Pt3Cu4 (No. 160), at 3 GPa / r2SCAN / volume per atom: 13.2 A^3/atom
C4H6I2N2Zn (No. 63), at 2 GPa / MACE-MPA-0+D3(BJ) (machine-learned potential) / volume per atom: 15.0 A^3/atom [lab value: C4H6I2N2Zn (Cmcm) at ambient pressure: volume = 17.37 Å³/atom (220 K, diffraction)]
ErAlH6 (No. 166) / PBEsol / calculated density: 5.210 g/cm^3 / avg. NN distance r_NN: 1.786 Å / unit-cell parameter a: 6.127 Å / lattice parameter c: 5.892 Å / mean bond length between the Er site and its 12 nearest neighbours: 2.241 Å
tetragonal bismuth oxybromide (No. 129), -1.5% biaxial strain in the (001) plane / rev-vdW-DF2 / computed band gap E_g: 2.27 eV [lab value: unstrained BiOBr (P4/nmm): band gap = 2.7 eV]
CdBr2 (cadmium bromide), sheet, +1% uniaxial strain in its plane, at right angles to a shortest lattice vector / BLYP / ΔE vs. the undeformed cell: 0.156 meV atom⁻¹ / uniaxial stress (tension positive): 0.183 N/m
SbAlO3 (No. 8), on the lattice of SbGaO3 / r2SCAN (remark: doubtful: two programs disagree under PBEsol) / m_h* (harmonic average over directions): 1.477 mₑ
RbNaCdTe2 (No. 5) / DD-RSH-CAM / computed band gap E_g: 2.13 eV
WPd7 (I4/mmm) / HSE06 (remark: doubtful: it includes the strain energy of another functional's geometry) / ΔH_f: -0.12 eV/atom
cristobalite-like germanium diselenide (No. 122) / evGW0@r2SCAN / computed lowest direct band-gap energy E_dir: 3.086 eV [lab value: GeSe2 (P21/c): band gap = 2.5 eV (crystalline)]
2H-barium nickelate / TPSS / ΔH_f: -1.75 eV/atom
TaCo5 (No. 65), no spin / PBEsol / volume per atom: 11.0 A^3/atom
Ca2Ir4LiSi3 (P-4m2) / SevenNet-l3i5 (machine-learned potential) (remark: without LO-TO splitting) / top zone-centre optical mode: 448 cm^-1